| Crystal | Space group | measured | Theory | Atomic volume [Å³/atom] |
|---|---|---|---|---|
| La3SiBi2 | C2/m | - | r²SCAN | 35 |
| TlSe-type TlInS2 | - | TlInS2 (P63/mmc): volume = 23.63 Å³/atom (diffraction) | r2SCANh | 26 |